First-principles data

At the PW91 level, Y3Sc2InN6 (space group P3m1) (-1% biaxial strain in the (0001) plane) shows a theoretical minimum vertical band gap of 0.962 eV. According to DFT-PBE, SnNaIBr2 (space group P4/mmm) (remark: doubtful: the gap is so narrow that the bands may be inverted) has a directionally averaged hole effective mass (harmonic mean) of 0.039 m0. According to DFT-PBEsol, NiCo2Ge6 (space group P-3m1) (external pressure of 3 GPa) has a density of electronic states g(E) within roughly 0.2 eV on either side of the Fermi level of 0.277 states/eV per atom. According to SCAN, H2Mg2SiO5 (space group Imm2) has a directionally averaged hole effective mass (harmonic mean) of 6.641 m0. According to DFT-PBEsol, antifluorite sodium monoxide ((110)-plane biaxial strain: +1.6%) (remark: without LO-TO splitting) has a highest optical phonon frequency at Γ of 282 cm-1. According to DFT (LDA), MoSnS4 (space group P2/m) (remark: without LO-TO splitting) has a highest optical phonon frequency at Γ of 357 cm-1. At the revPBE+D3(BJ) level, a free-standing 2D crystal of CaH2O2 (+1.5% in-plane biaxial strain) shows a strain energy per atom of 1.641 meV per atom and a mean in-plane 2D stress (positive = tensile) of 0.840 N/m. At the DFT-PBEsol level, GaMnCu2Te4 (space group I-4) ((001)-plane biaxial strain: -0.8%) shows a cell volume per atom of 26.3 Å^3/atom. According to DFT-r2SCAN, CrPS3 (space group C2/m) has a density of electronic states g(E) within roughly 0.2 eV on either side of the Fermi level of 0.351 states/eV per atom, a DOS spin polarization near EF of -12.47 % and a maximum local spin moment of 2.787 Bohr magnetons. According to DFT-PBEsol, a sheet of CdCl2 (+2% biaxial strain in its plane) has a CBM depth below vacuum of 4.06 eV. According to DFT-PBE, C16 Zr2Ni (space group I4/mcm) (+1.6% biaxial strain in the (001) plane, other dimensions held) has a theoretical bandgap of 0.00 eV. In experiments on unstrained Zr2Ni (I4/mcm), the band gap is 0 eV (a metal, no gap). At the DFT-PBE level, In3ScFe2S8 (space group R-3m) ((0001)-plane biaxial strain: +0.75%) shows a cell volume per atom of 21.6 Å^3/atom. According to DFT-PBE, TlBiTe2 (space group R-3m) has a formation enthalpy of -0.31 eV per atom. According to GFN1-xTB (tight binding), Al3PAs2 (space group I-4m2) (lattice fixed to that of Ga3PAs2) has a polycrystalline shear modulus in the Voigt-Reuss-Hill approximation of 27.66 GPa, a VRH Young's modulus of 67.89 GPa, an elastic constant C11 of 83.19 GPa, an elastic constant C12 of 13.46 GPa, an elastic constant C13 of 28.12 GPa and an elastic constant C33 of 67.50 GPa. According to DFT-PBEsol, NbGaPb2O6 (space group P4/mmm) has a formation enthalpy of -1.93 eV per atom. According to WC, Fe3Co3Cd2C2 (space group P4mm) has a density of electronic states g(E) within roughly 0.2 eV on either side of the Fermi level of 0.823 states/eV per atom, a DOS spin polarization near EF of -61.15 % and a maximum local spin moment of 1.512 Bohr magnetons.